Calculated properties

| crystal | symmetry | case | theory | result | experiment |
|---|---|---|---|---|---|
| rhombohedral Bi | R3̄m | - | DFT-PBEsol | volume 34.4 Å3/atom | volume 35.39 Å³/atom (diffraction) |
| h-MgO | P63/mmc | (10-10) surface, 15.2 Å film | rigid-ion Morse (force field) | specific surface energy 1.08 J/m² | MgO (Fm-3m): surface energy 1.2 J/m² (298 K) |
| ordered Sn₀.₂₅Ge₀.₇₅ | Fmm2 | Ga_Sn center, 1 in 8 | DFT-PBEsol | energy of substitution -0.03 eV | - |
| α′-Ga₂S₃ | Cc | - | PET-MAD-S 1.6+D3(BJ) (machine-learned potential) | volume 21.3 Å3/atom | volume 21.34 Å³/atom (294 K, diffraction) |
| ordered HfSe₀.₅S₁.₅ | - | ultrathin sheet | DFT-PBE | average distance from each atom to its closest neighbor 2.578 Å; geometric thickness (center to center of the outermost atoms) 3.276 Å; cell parameter a 7.361 Å; mean interatomic distance between hafnium and its 6 nearest neighbouring atoms 2.590 Å | - |
| HfTaNbC₃ | P3m1 | - | r2SCAN+rVV10 | density of states within about 0.4 eV of the Fermi energy 0.273 states/eV per atom | - |
| Hf₂NbWO₈ | P1 | - | PET-MAD-S 1.6 (machine-learned potential) | compression modulus 216 GPa | - |
| ZnSnO₃ | R32 | V_Zn× center, 40-atom cell | DFT-PBE | total magnetic moment per cell 2 Bohr magnetons; max. atomic spin moment m_s 0.258 Bohr magnetons | - |